{"compound": "wurtzite magnesium oxide", "space_group": "P6_3mc", "method": "rVV10", "heat of formation [eV atom⁻¹]": -2.85, "expt.": "MgO (Fm-3m): formation enthalpy -601.6 kJ/mol (298 K, microcrystal)"}
{"compound": "trigonal VNb3S4Se4", "space_group": "P3m1", "method": "PBE+D3(BJ)", "heat of formation [eV atom⁻¹]": -0.95}
{"compound": "orthorhombic ScCoBO4", "space_group": "Pmc2_1", "method": "PBE+U", "heat of formation [eV atom⁻¹]": -2.81}
{"compound": "cubic NiW2", "space_group": "Fm-3m", "method": "MACE-MPA-0 (machine-learned potential)", "heat of formation [eV atom⁻¹]": 0.78}
{"compound": "orthorhombic CoAl (cobalt aluminide)", "space_group": "Pmm2", "system": "initial symmetry Pmm2", "method": "PBE", "heat of formation [eV atom⁻¹]": -0.29, "expt.": "CoAl (Pm-3m): formation enthalpy -108 kJ/mol, or -0.561 eV per atom (give or take 0.03, by calorimetry, though another measurement gave -0.694 eV)"}
{"compound": "orthorhombic B3P2N", "space_group": "Cmc2_1", "method": "PBE", "remark": "doubtful: it includes the strain energy of another functional's geometry", "heat of formation [eV atom⁻¹]": -0.49}
{"compound": "trigonal LaSc3B4O12", "method": "SevenNet-l3i5 (machine-learned potential)", "heat of formation [eV atom⁻¹]": -3.06}
{"compound": "monoclinic InGaAlP3", "space_group": "Cm", "method": "WC", "remark": "doubtful: it includes the strain energy of another functional's geometry", "heat of formation [eV atom⁻¹]": -0.40}
{"compound": "tetragonal Pb2ZrRuO6", "space_group": "P4/mmm", "method": "r2SCAN+rVV10", "remark": "doubtful: it includes the strain energy of another functional's geometry", "heat of formation [eV atom⁻¹]": -1.97}
{"compound": "Zn3CTe", "space_group": "Pmmm", "method": "PBE", "remark": "doubtful: it includes the strain energy of another functional's geometry", "heat of formation [eV atom⁻¹]": 0.37}
{"compound": "orthorhombic HfP2S6", "space_group": "Fdd2", "method": "revPBE", "remark": "doubtful: it includes the strain energy of another functional's geometry", "heat of formation [eV atom⁻¹]": -0.66}
{"compound": "cubic MnFe3", "space_group": "Pm-3m", "method": "LDA", "remark": "doubtful: it includes the strain energy of another functional's geometry", "heat of formation [eV atom⁻¹]": 0.32}
{"compound": "hexagonal PbBe3O4", "space_group": "P-62c", "method": "PBE", "heat of formation [eV atom⁻¹]": -2.23}
{"compound": "orthorhombic Ca2RhO4", "space_group": "Cmce", "method": "r²SCAN", "heat of formation [eV atom⁻¹]": -2.28}
{"compound": "monoclinic Zr3TiN2", "space_group": "Pm", "method": "PET-MAD-S 1.6 (machine-learned potential)", "heat of formation [eV atom⁻¹]": -1.41}
{"compound": "PbSiGe2", "space_group": "Ima2", "system": "Ima2 order", "method": "PET-OMAD-S (machine-learned potential)", "heat of formation [eV atom⁻¹]": 0.22}
{"compound": "Y3AlO6", "space_group": "Cm", "method": "MACE-MPA-0+D3(BJ) (machine-learned potential)", "heat of formation [eV atom⁻¹]": -3.51}
{"compound": "hexagonal Na6CTe", "space_group": "P-6m2", "method": "MACE-MPA-0 (machine-learned potential)", "heat of formation [eV atom⁻¹]": 0.15}
{"compound": "rhombohedral AgMn3NbO6", "space_group": "R-3c", "method": "PBE+U", "heat of formation [eV atom⁻¹]": -1.93}
{"compound": "Cd3HgSTe3", "space_group": "Ima2", "method": "LDA", "heat of formation [eV atom⁻¹]": -0.35}
{"compound": "rhombohedral CoAg2Cu2", "space_group": "R3m", "method": "MACE-MPA-0 (machine-learned potential)", "heat of formation [eV atom⁻¹]": 0.24}
{"compound": "NaCl-type tungsten mononitride", "method": "PET-OMAD-S (machine-learned potential)", "heat of formation [eV atom⁻¹]": 0.11, "expt.": "WN (phase not stated): formation enthalpy -24 kJ/mol, or -0.124 eV/atom"}
{"compound": "orthorhombic GaAlNSb", "space_group": "Pmc2_1", "method": "PBE", "heat of formation [eV atom⁻¹]": -0.19}
{"compound": "VSnSe4", "space_group": "P-3m1", "system": "spins ferromagnetic", "method": "PBE+D3(BJ)", "heat of formation [eV atom⁻¹]": -0.44}
{"compound": "cubic GeTiO3", "method": "PBE", "heat of formation [eV atom⁻¹]": -1.96}
{"compound": "monoclinic TiSSe", "space_group": "P2_1/m", "method": "MACE-MPA-0 (machine-learned potential)", "remark": "doubtful: it includes the strain energy of another functional's geometry", "heat of formation [eV atom⁻¹]": -1.19}
{"compound": "cubic RuNi2Ga", "space_group": "Fm-3m", "method": "PBE", "heat of formation [eV atom⁻¹]": 0.00}
{"compound": "monoclinic TaPO", "space_group": "P2_1/c", "method": "LDA", "remark": "doubtful: it includes the strain energy of another functional's geometry", "heat of formation [eV atom⁻¹]": -1.64}
{"compound": "tetragonal Fe3Co2Ni", "space_group": "P4/mmm", "method": "r²SCAN", "remark": "doubtful: it includes the strain energy of another functional's geometry", "heat of formation [eV atom⁻¹]": -0.14}
{"compound": "hexagonal yttrium oxide", "space_group": "P-3m1", "method": "vdW-DF-cx", "heat of formation [eV atom⁻¹]": -3.91, "expt.": "Y2O3 (cubic, Ia-3): formation enthalpy -1905 kJ/mol, or -3.949 eV/atom (thermochemical tables)"}
{"compound": "hexagonal Nb5N6", "space_group": "P6_3/mcm", "method": "rev-vdW-DF2", "remark": "doubtful: it includes the strain energy of another functional's geometry", "heat of formation [eV atom⁻¹]": -1.36}
{"compound": "tetragonal TiRu2Al", "space_group": "P4/mmm", "method": "PBE", "remark": "doubtful: it includes the strain energy of another functional's geometry", "heat of formation [eV atom⁻¹]": -0.73}